Ru<sub>2</sub>TaTi [P4/mmm] | DFT (r2SCAN) | elastic constant C13: 198.8 GPa | elastic constant C33: 354.5 GPa | elastic constant C44: 95.27 GPa | Poisson's ratio (Hill average): 0.338 | longitudinal speed of sound in a polycrystal: 5.598 km/s | transverse speed of sound in a polycrystal: 2.772 km/s
2H-GeSi | DFT-PBEsol | elastic constant C13: 29.00 GPa | elastic constant C33: 191.8 GPa | elastic constant C44: 45.14 GPa | Poisson's ratio (Hill average): 0.215 | Vickers hardness (empirical estimate): 8.629 GPa | longitudinal speed of sound in a polycrystal: 6.318 km/s
HfN<sub>2</sub>Zr [P-6m2] | DFT (r2SCAN) | elastic constant C13: 123.2 GPa | elastic constant C33: 560.8 GPa | elastic constant C44: 117.5 GPa | Drude plasma energy (mean over directions): 4.862 eV | Drude plasma energy (in the basal plane): 3.395 eV | Drude plasma energy (along c): 6.919 eV
Al<sub>2</sub>RhTi [P4/mmm] | DFT (r2SCAN) | elastic constant C13: 119.1 GPa | elastic constant C33: 222.6 GPa | elastic constant C44: 115.7 GPa | Drude plasma energy (mean over directions): 4.950 eV | Drude plasma energy (in the basal plane): 5.316 eV | Drude plasma energy (along c): 4.121 eV
delta-tungsten mononitride [P-6m2] | DFT-PBEsol | elastic constant C13: 283.9 GPa | elastic constant C33: 746.1 GPa | elastic constant C44: 127.8 GPa | Poisson's ratio (Hill average): 0.306 | longitudinal speed of sound in a polycrystal: 6.312 km/s | transverse speed of sound in a polycrystal: 3.335 km/s
Al<sub>2</sub>AsInP<sub>2</sub> [I-4m2] | DFT-PBEsol | elastic constant C13: 57.76 GPa | elastic constant C33: 107.8 GPa | elastic constant C44: 50.68 GPa | Poisson's ratio (Hill average): 0.280 | Vickers hardness (empirical estimate): 5.858 GPa | longitudinal speed of sound in a polycrystal: 5.849 km/s
GeHfSiZr [P4/mmm] | DFT (r2SCAN) | elastic constant C13: 42.46 GPa | elastic constant C33: 273.3 GPa | elastic constant C44: 30.39 GPa | Poisson's ratio (Hill average): 0.304 | longitudinal speed of sound in a polycrystal: 4.949 km/s | transverse speed of sound in a polycrystal: 2.624 km/s
TiAgGa2 [P-6m2] | DFT (r2SCAN) | elastic constant C13: 77.71 GPa | elastic constant C33: 209.2 GPa | elastic constant C44: 64.04 GPa | Poisson's ratio (Hill average): 0.277 | longitudinal speed of sound in a polycrystal: 4.969 km/s | transverse speed of sound in a polycrystal: 2.760 km/s
CNTiV [P3m1] | DFT (r2SCAN) | elastic constant C13: 134.2 GPa | elastic constant C33: 652.0 GPa | elastic constant C44: 90.99 GPa | Drude plasma energy (mean over directions): 3.017 eV | Drude plasma energy (in the basal plane): 2.534 eV | Drude plasma energy (along c): 3.803 eV
KYS2 [R-3m] | DFT-PBEsol | elastic constant C13: 25.77 GPa | elastic constant C33: 77.19 GPa | elastic constant C44: 28.65 GPa | Poisson's ratio (Hill average): 0.237 | longitudinal speed of sound in a polycrystal: 5.228 km/s | transverse speed of sound in a polycrystal: 3.071 km/s
hcp magnesium | DFT-PBE | elastic constant C13: 20.25 GPa | elastic constant C33: 65.86 GPa | elastic constant C44: 17.73 GPa | Poisson's ratio (Hill average): 0.277 | longitudinal speed of sound in a polycrystal: 5.917 km/s | transverse speed of sound in a polycrystal: 3.288 km/s [expt.: C13 21.6 GPa (hexagonal, single crystal), C33 61.6 GPa (hcp, single crystal, 300 K, adiabatic), C44 16.8 GPa (hexagonal, single crystal), Poisson's ratio 0.28 (polycrystal, 293 K), longitudinal speed of sound 5797 m/s (hcp, polycrystal), transverse speed of sound 3.05 km/s (polycrystal, 295 K)]
CuRuW<sub>2</sub> [I4/mmm] | DFT (r2SCAN) | elastic constant C13: 218.4 GPa | elastic constant C33: 407.2 GPa | elastic constant C44: 147.5 GPa | Drude plasma energy (mean over directions): 5.343 eV | Drude plasma energy (in the basal plane): 5.880 eV | Drude plasma energy (along c): 4.060 eV
rutile tin dioxide | DFT-PBEsol | elastic constant C13: 144.1 GPa | elastic constant C33: 406.0 GPa | elastic constant C44: 89.66 GPa | Poisson's ratio (Hill average): 0.301 [expt.: C13 155.5 GPa (single crystal), C33 449 GPa (single crystal, ultrasonic pulse superposition), C44 103.7 GPa (single crystal), Poisson's ratio 0.29 (298 K)]
magnesium germanium nitride [R-3m] | DFT-PBEsol | elastic constant C13: 54.10 GPa | elastic constant C33: 432.9 GPa | elastic constant C44: 131.0 GPa | Poisson's ratio (Hill average): 0.193 | longitudinal speed of sound in a polycrystal: 8.561 km/s | transverse speed of sound in a polycrystal: 5.279 km/s
CuAu-ordered AlGaN<sub>2</sub> | DFT-PBEsol | elastic constant C13: 152.8 GPa | elastic constant C33: 275.5 GPa | elastic constant C44: 163.2 GPa | Poisson's ratio (Hill average): 0.259 | Vickers hardness (empirical estimate): 16.92 GPa | longitudinal speed of sound in a polycrystal: 8.524 km/s
AgAl<sub>5</sub>MoTi [P4/mmm] | DFT-PBEsol | elastic constant C13: 85.75 GPa | elastic constant C33: 211.7 GPa | elastic constant C44: 86.23 GPa | largest spin moment on one atom: 0.463 μB | Poisson's ratio (Hill average): 0.250 | longitudinal speed of sound in a polycrystal: 6.651 km/s
Al<sub>2</sub>CuNi [P4/mmm] | DFT (r2SCAN) | elastic constant C13: 133.8 GPa | elastic constant C33: 192.0 GPa | elastic constant C44: 125.7 GPa | Drude plasma energy (mean over directions): 6.651 eV | Drude plasma energy (in the basal plane): 6.919 eV | Drude plasma energy (along c): 6.081 eV
AgAl<sub>2</sub>Ti [P-6m2] | DFT (r2SCAN) | elastic constant C13: 68.18 GPa | elastic constant C33: 231.9 GPa | elastic constant C44: 71.77 GPa | Poisson's ratio (Hill average): 0.256 | longitudinal speed of sound in a polycrystal: 6.170 km/s | transverse speed of sound in a polycrystal: 3.535 km/s
BaCa<sub>2</sub>Sb<sub>2</sub> [P-3m1] | DFT-PBEsol | elastic constant C13: 22.60 GPa | elastic constant C33: 39.43 GPa | elastic constant C44: 24.86 GPa | Poisson's ratio (Hill average): 0.269 | longitudinal speed of sound in a polycrystal: 3.684 km/s | transverse speed of sound in a polycrystal: 2.070 km/s
TiHfCAs [P4/mmm] | DFT-PBEsol | elastic constant C13: 49.66 GPa | elastic constant C33: 461.4 GPa | elastic constant C44: 72.68 GPa | Drude plasma energy (mean over directions): 4.898 eV | Drude plasma energy (in the basal plane): 4.656 eV | Drude plasma energy (along c): 5.349 eV
AlCu<sub>2</sub>Ti [P4mm] | DFT-PBEsol | elastic constant C13: 134.0 GPa | elastic constant C33: 143.9 GPa | elastic constant C44: 107.0 GPa | Drude plasma energy (mean over directions): 4.700 eV | Drude plasma energy (in the basal plane): 4.445 eV | Drude plasma energy (along c): 5.171 eV
ZrTaCN [P3m1] | DFT-PBEsol | elastic constant C13: 151.9 GPa | elastic constant C33: 582.8 GPa | elastic constant C44: 131.5 GPa | Drude plasma energy (mean over directions): 4.120 eV | Drude plasma energy (in the basal plane): 3.433 eV | Drude plasma energy (along c): 5.230 eV
MoNTa [P3m1] | DFT-PBEsol | elastic constant C13: 256.6 GPa | elastic constant C33: 448.1 GPa | elastic constant C44: 102.2 GPa | Drude plasma energy (mean over directions): 6.654 eV | Drude plasma energy (in the basal plane): 6.360 eV | Drude plasma energy (along c): 7.205 eV
BeHgS2 [P-4m2] | DFT (LDA) | elastic constant C13: 70.41 GPa | elastic constant C33: 127.1 GPa | elastic constant C44: 42.06 GPa | Poisson's ratio (Hill average): 0.327 | longitudinal speed of sound in a polycrystal: 4.522 km/s | transverse speed of sound in a polycrystal: 2.295 km/s